MgHg2Te3 (space group Imm2), (010) surface, 13.8 Å film; PBEsol+D3(BJ); calculated minimum direct energy gap: 0.841 eV
Se4Ti3(010) surface (space group No. 12), 5.2 Å thick film; HSE (remark: doubtful); calculated minimum direct energy gap: 0.338 eV
strontium iodide (SrI2) (space group No. 166); HISS; calculated minimum direct energy gap: 5.370 eV; direction-averaged hole mass mh (harmonic mean): 0.880 m_0
Cs2HgClBr3 (space group Immm), (100) surface, 5.4 Å film; HSE; calculated minimum direct energy gap: 3.606 eV
O3Sr(100) surface (space group No. 41), 8.8 Å thick film; HSE12; calculated minimum direct energy gap: 5.046 eV
Rb2LiVS4 (space group Fddd), (010) surface, 9.8 Å film; HSE; calculated minimum direct energy gap: 1.889 eV
ordered ZnS0.4Te0.6(100) surface (space group No. 119), 4.1 Å thick film; HSE; calculated minimum direct energy gap: 2.575 eV
AlBN2 (space group No. 160); GW (G₀W₀@r²SCAN); calculated minimum direct energy gap: 5.552 eV
Ga2NP(110) surface (space group No. 26), 15.2 Å thick film; r²SCAN+D3(BJ)-ATM; calculated minimum direct energy gap: 1.404 eV
CdMgSe3Zn(10-10) surface (space group No. 186), 3.6 Å thick film; HSE; calculated minimum direct energy gap: 3.076 eV
CdLiPSe4(100) surface (space group No. 82), 9.3 Å thick film; HISS+SOC; calculated minimum direct energy gap: 3.404 eV
O6Pb3Sn(11-20) surface (space group No. 148), 8.9 Å thick film; DFT-LDA (remark: doubtful: the cells may differ in a second way, such as a distortion that only some of them made, so their differences needn't come from the stated change); calculated minimum direct energy gap: 0.993 eV
N2STi2(010) surface (space group No. 36), 8.9 Å thick film; HSE; calculated minimum direct energy gap: 2.741 eV
wolframite-type magnesium molybdate(001) surface, 9.8 Å thick film; HSE; calculated minimum direct energy gap: 4.694 eV; vs experiment: bulk MgMoO4 (C2/m): band gap 4.97 eV (single crystal, optical absorption edge)
Cd2S2TeZn (space group No. 156); HSE; calculated minimum direct energy gap: 0.533 eV
barium chromate (BaCrO4) (space group No. 141); HSE; calculated minimum direct energy gap: 4.049 eV; vs experiment: BaCrO4 (Pnma): band gap 2.6 eV
Ga2PAs, (110) film, about 10 Å thick, with N for the outermost As; HISS (remark: doubtful: the cells may differ in a second way, such as a distortion that only some of them made, so their differences needn't come from the stated change); calculated minimum direct energy gap: 1.069 eV
Fr2I6Pt, (111)-oriented slab, roughly 13 angstroms thick, using the ordered phase's crystallographic axes; HSE12; calculated minimum direct energy gap: 1.855 eV
Cd2Mg2S3Se(010) surface (space group No. 8), 10.3 Å thick film; DFT-LDA; calculated minimum direct energy gap: 1.993 eV
Cd4S3Te (space group R3m), (11-20) surface, 4.2 Å film; SG4; calculated minimum direct energy gap: 2.180 eV
aluminum chloride (AlCl3) (space group No. 148); optB88-vdW; calculated minimum direct energy gap: 5.598 eV
N3WY(010) surface (space group No. 26), 11.8 Å thick film; HISS; calculated minimum direct energy gap: 3.012 eV
calcium titanate (CaTiO3) (space group No. 148), (10-11)-oriented surface, 17.4 Å thick film; r²SCAN; calculated minimum direct energy gap: 4.113 eV; vs experiment: bulk CaTiO3 (orthorhombic perovskite, Pnma): smallest direct gap 3.5 eV (Gamma-Gamma, approximate)
calcium pyrotantalate (Ca2Ta2O7) (space group No. 12); HSE12+SOC; calculated minimum direct energy gap: 6.918 eV